First-principles data

* tetragonal La6Ti3O2 (space group #139): MACE-MPA-0 (machine-learned potential) elastic constant C44 11.16 GPa, Poisson's ratio (Hill average) 0.320, longitudinal speed of sound in a polycrystal 3.263 km/s, transverse speed of sound in a polycrystal 1.680 km/s, elastic Debye temperature 187.3 K
* tetragonal Na3BiS4 (space group #121): PBEsol shear modulus (Hill average) 4.65 GPa, Young's modulus (Hill average) 13.02 GPa, elastic constant C11 28.34 GPa, elastic constant C12 20.33 GPa, elastic constant C13 20.53 GPa
* tetragonal B4CO4 (space group #82): HISS calculated band gap 8.01 eV
* rhombohedral InGa3Al4As8 (space group #160): MVS hole mass (harmonic mean over directions) 0.385 m_e
* Ge3S4Te2 (space group P3m1): r2SCAN+rVV10 density 4.986 g/cm³, mean distance to the nearest neighbour 2.541 Å, lattice constant a 3.454 Å, lattice constant c 19.38 Å, mean distance from the Ge site to its 6 nearest neighbours 2.609 Å
* GaAlAsSb (space group Pmm2), at 4.5 GPa: PET-OMat-S (machine-learned potential) volume 25.0 Å³ per atom
* orthorhombic Ta5MoN6 (space group #44): PET-MAD-S 1.6 (machine-learned potential) shear modulus (Hill average) 176.2 GPa, Young's modulus (Hill average) 439.5 GPa, Poisson's ratio (Hill average) 0.247, longitudinal speed of sound in a polycrystal 6.284 km/s, transverse speed of sound in a polycrystal 3.643 km/s, elastic Debye temperature 536.3 K
* rhombohedral CaAl2P2 (space group #166): HSE06 calculated band gap 0.81 eV
* NbWMo2Si8 (space group P4/mmm): PET-OMat-S (machine-learned potential) volume 13.9 Å³ per atom
* CoAlF6 (space group R-3): PET-OMat-S (machine-learned potential) lowest optical phonon at the zone centre (negative if imaginary) 108.7 cm⁻¹
* La2Ni3Ge (space group P-6m2), -1% biaxial strain in the (0001) plane: PBEsol volume 19.2 Å³ per atom
* BaNiRhP2 (space group I-4m2): AM05 volume 18.7 Å³ per atom
* monoclinic GeTiO4 (space group #9), +1% isotropic strain within the (100) plane: r2SCAN lowest optical phonon at the zone centre (negative if imaginary) 16.77 cm⁻¹
* trigonal Hf2Ta3NbC6 (space group #164): PBEsol energy of formation -0.81 eV per atom
* orthorhombic InAu2Bi (space group #59): PBEsol density of states within about 0.2 eV of the Fermi level 0.393 states/eV per atom, shear modulus (Hill average) 18.51 GPa, Young's modulus (Hill average) 51.94 GPa, Poisson's ratio (Hill average) 0.403, longitudinal speed of sound in a polycrystal 2.998 km/s, transverse speed of sound in a polycrystal 1.208 km/s
* Mg3BN3 (space group P4/mmm): PBEsol lowest optical phonon at the zone centre (negative if imaginary) 144.8 cm⁻¹, mean lattice thermal conductivity at 300 K 15.45 W/(m K), lattice thermal conductivity across the c axis at 300 K 18.10 W/(m K), lattice thermal conductivity along the c axis at 300 K 10.15 W/(m K), mean lattice thermal conductivity at 300 K with a single isotope of each element 15.91 W/(m K)
* trigonal ZrTi2Pt3Si3 (space group #156), ε_biax = +2% in the (0001) plane, all other strains zero: PBEsol static permittivity 23.3
* rhombohedral CdZnSSe (space group #160): r2SCANh calculated band gap 1.85 eV [lab value: Cd0.5Zn0.5S0.5Se0.5 (wurtzite, P63mc): band gap 2.45 eV (film, 300 K, optical transmission)]
* tetragonal CaSc2AlO (space group #123): PBEsol resistivity times mean free path, ρλ (in the basal plane) 17.78 10⁻¹⁶ Ω m², resistivity times mean free path, ρλ (along c) 29.54 10⁻¹⁶ Ω m², Poisson's ratio (Hill average) 0.209, longitudinal speed of sound in a polycrystal 7.337 km/s, transverse speed of sound in a polycrystal 4.448 km/s, elastic Debye temperature 559.8 K
* rhombohedral LaBN2 (space group #166), -0.75% isotropic strain within the (10-10) plane: PET-MAD-S 1.6 (machine-learned potential) energy relative to the unstrained cell 0.998 meV/atom, mean in-plane stress, positive in tension -1.373 GPa
* tetragonal ZrIr2Li (space group #123): vdW-DF2 energy of formation -0.73 eV per atom
* tetragonal Ba2CrVSO5 (space group #107): r2SCAN (remark: not the ground state) hole mass (harmonic mean over directions) 0.534 m_e, largest spin moment on one atom 2.591 μB
* trigonal MgTlO6Br (space group #149), in the unit cell of MgTlO6I: r2SCAN mean distance to the nearest neighbour 1.897 Å, mean distance from the Br site to its 6 nearest neighbours 1.812 Å
* monoclinic Hg2Zn4TeSSe4 (space group #5): HSE06 lattice constant a 5.863 Å, lattice constant b 17.77 Å, lattice constant c 5.862 Å, density 6.189 g/cm³, mean distance to the nearest neighbour 2.484 Å, β of the conventional cell 90.20 °
* trigonal Pt2Al3 (space group #164): optB88-vdW density of states within about 0.2 eV of the Fermi level 0.177 states/eV per atom
* CdHgSSe (space group P3m1): LDA energy of formation -0.41 eV per atom
* monoclinic Th3Se3H3IBr2 (space group #8): HSE06+D3(BJ) (remark: without LO-TO splitting) top optical phonon 1180 cm⁻¹
* cubic Li2O (space group #225), uniaxially strained by +1% along [001]: HSE06 calculated band gap 6.56 eV [lab value: unstrained Li2O (Fm-3m): band gap 8.0 eV (single crystal)]
* rhombohedral Al6BAs7 (space group #160): PBEsol lowest optical phonon at the zone centre (negative if imaginary) 39.21 cm⁻¹, lattice thermal conductivity across the c axis at 300 K 20.70 W/(m K)
* rhombohedral Na2HfTeO6 (space group #148): RPA@r2SCAN energy of formation -2.30 eV per atom
* tetragonal Hf2Cu2Si2AsP (space group #99): HSE06 calculated band gap 0.00 eV
* monoclinic Sb4S4I3Cl (space group #8): r2SCAN+rVV10+SOC (remark: doubtful: it includes the strain energy of another functional's geometry) energy of formation -0.48 eV per atom